DFT results

HfRuCoP2 (I-4m2, no. 119)
functional: r2SCAN
volumetric mass density: 9.918 g/cm^3
mean nearest-neighbour distance: 2.363 Å
cell length a: 3.759 Å
lattice parameter c: 9.489 Å
average distance from the Hf site to its 16 nearest neighbors: 2.952 Å

CuGa3As2Te2 (P-4m2, no. 115)
functional: HSE06
E_f: -0.43 eV/atom

SrAgPdSi2 (I-4m2, no. 119)
functional: HSE06
elastic constant C33: 150.9 GPa
elastic constant C44: 53.61 GPa
νH: 0.287
longitudinal acoustic velocity (polycrystalline average): 4.925 km s⁻¹
polycrystalline transverse sound velocity: 2.693 km s⁻¹
Debye temperature from elastic constants: 333.5 K

Ag4CaAs2 (R-3m, no. 166), in the Ag4CaSb2 lattice
functional: LDA
DOS within ~0.2 eV of EF: 0.117 states/eV per atom

CsWBr6 (R-3m), +4.5% biaxial strain in the (0001) plane
functional: r2SCAN
out-of-plane strain ε⊥ for the (0001) orientation: -1.356 %

Ti2Pt2PbSi (P-4m2, no. 115)
functional: PET-OMAD-S (machine-learned potential)
isotropic shear modulus μ (Hill approximation): 60.16 GPa
Young's modulus (Voigt–Reuss–Hill average): 159.1 GPa
elastic constant C11: 237.4 GPa
elastic constant C12: 90.93 GPa
elastic constant C13: 118.7 GPa
elastic constant C33: 209.5 GPa

FrCs3Br4 (Cmmm, no. 65)
functional: HSEsol
lowest optical-branch frequency at the BZ center (negative for an imaginary mode): 23.29 1/cm

Mn2Fe3 (Fmmm), at 6 GPa
functional: HSE06
remark: doubtful: it relaxed to a cell whose proportions differ from the given one's by over 8%
calculated bandgap: 0.00 eV

Si3GeSn2 (P3m1, no. 156)
functional: PET-OMat-S (machine-learned potential)
lowest optical-branch frequency at the BZ center (negative for an imaginary mode): 49.80 1/cm

MgCd3HgSe5 (R3m, no. 160)
functional: PET-OMat-S+D3(BJ) (machine-learned potential)
E_f: -0.60 eV/atom

Mn3FeAl4 (P4/mmm)
functional: HSE03
remark: doubtful: it relaxed to a cell whose proportions differ from the given one's by over 8%; without LO-TO splitting
maximum zone-center phonon frequency (no LO-TO splitting): 321 1/cm

WTa2V3C3 (P3m1, no. 156)
functional: PET-OMat-S (machine-learned potential)
lowest optical-branch frequency at the BZ center (negative for an imaginary mode): 50.48 1/cm

In5GaSe3S3 (P3m1, no. 156), +2.25% (0001) biaxial strain
functional: rVV10
volume: 28.8 Å³ per atom

ZrSn7O16 (P1, no. 1)
functional: PBEsol
remark: doubtful: the cell isn't fully relaxed
E_f: -1.86 eV/atom

MgO (Fm-3m), +1.5% shear strain between [001] and [110]
functional: LDA
static k value: 9.3
measured: unstrained MgO (Fm-3m): static permittivity = 9.65

In2Al2N3As (Pm), -2% biaxial strain in the (001) plane
functional: PBEsol
lowest optical-branch frequency at the BZ center (negative for an imaginary mode): 54.27 1/cm

LaAsO3 (R3m, no. 160)
functional: PBEsol
lowest optical-branch frequency at the BZ center (negative for an imaginary mode): 106.0 1/cm
mean clamped-ion dielectric constant: 3.461
static refractive index n(0) averaged over directions: 1.860
birefringence (ne − no): -0.086

HfMoPt4 (Pmmm, no. 47)
functional: rev-vdW-DF2
calculated bandgap: 0.00 eV

Nb4CN3 (P2/m, no. 10)
functional: r2SCAN+SOC
E_f: -1.15 eV/atom

Pd5Ge2Si3 (P4/mmm)
functional: r2SCAN+rVV10
DOS within ~0.2 eV of EF: 0.406 states/eV per atom

Pb5Si2C (P3m1, no. 156)
functional: HSE06
volume: 27.6 Å³ per atom

MnCo2Pb3 (Cmmm)
functional: PBEsol
E_f: 0.30 eV/atom

CaScTeSe (R3m, no. 160), in the CaYTeSe lattice
functional: r2SCAN
DOS within ~0.2 eV of EF: 0.614 states/eV per atom
avg. Fermi velocity vF: 3.631 10⁵ m/s
isotropically averaged Drude plasma energy: 3.185 eV
Drude plasma frequency for light polarized in the basal plane: 3.507 eV
intraband plasma energy for polarisation parallel to the c axis: 2.416 eV
direction-averaged ρλ: 20.72 10⁻¹⁶ Ω m²

PtPdTe3Se (Cm, no. 8)
functional: SCAN+rVV10
calculated bandgap: 0.00 eV

LiSeSbS (Pm, no. 6)
functional: r2SCAN
incompressibility: 26 GPa

BeZnTeSe (Pmc2_1, no. 26)
functional: PBEsol
E_f: -0.50 eV/atom

tetragonal VIr
functional: AM05
volume: 13.4 Å³ per atom
measured: volume = 13.79 Å³/atom (diffraction)

LiAlGe (F-43m, no. 216)
functional: PET-OMAD-S (machine-learned potential)
longitudinal acoustic velocity (polycrystalline average): 5.925 km s⁻¹
polycrystalline transverse sound velocity: 3.623 km s⁻¹
Debye temperature from elastic constants: 457.8 K

rhombohedral Sb (R-3m)
functional: r2SCAN+D3(BJ)-ATM
calculated bandgap: 0.00 eV
measured: Sb (amorphous): band gap = 0.1 eV

Sc2TiC2 (C2/c)
functional: r2SCAN
remark: doubtful
electron-phonon interaction constant lambda: 0.177
mean free path of electrons at room temperature: 6.760 nm

InSeH (P-1), on the lattice of AuSeH
functional: HSE06
calculated bandgap: 0.00 eV

SrMg2S3 (P-3m1, no. 164)
functional: LDA
conduction-band effective mass: 0.46 m_e